## Ba₂GeSnZn₂ in P-6m2, no. 187, +3% uniaxial strain along [0001], other dimensions held
DFT-r2SCAN results
remark: doubtful
energy relative to the unstrained cell: 4.573 meV/atom

## CuFeTa₂ in P4/mmm, no. 123, on the lattice of Hf2FeCu
DFT-r2SCAN results
density of states within about 0.2 eV of the Fermi level: 0.860 states/eV per atom
spin polarisation near the Fermi level: 33.18 %
shear modulus (Hill average): 34.65 GPa
Young's modulus (Hill average): 95.75 GPa
elastic constant C11: 187.2 GPa
elastic constant C12: 108.6 GPa

## In₂Lu₆Ni in P-62m, no. 189
PET-OMat-S (machine-learned potential) results
remark: without LO-TO splitting
highest zone-center phonon: 175 cm⁻¹

## FeNi in P4₂/mmc, no. 131, started as Pmmm
DFT-PBEsol results
magnetic moment: 1.60 μB per atom
measured: Fe0.5Ni0.5 (alloy, Fm-3m): saturation moment per atom 1.65 μB (magnetisation)

## Ba₂O₆PbTi in Fm-3m, no. 225, +1% biaxial strain in the (001) plane
vdW-DF-C09 results
volume: 14.4 Å³ per atom

## Mo₂Nb₂V₃ in R-3m, no. 166
DFT-r2SCAN results
volume: 15.2 Å³ per atom

## La₂O₆W in Pmn2₁, no. 31, -2.25% biaxial strain in the (001) plane, other dimensions held
TASK results
calculated band gap: 3.86 eV

## S₃SeSnV in Ima2, no. 46
DFT-r2SCAN results
magnetic moment: 0.19 μB per atom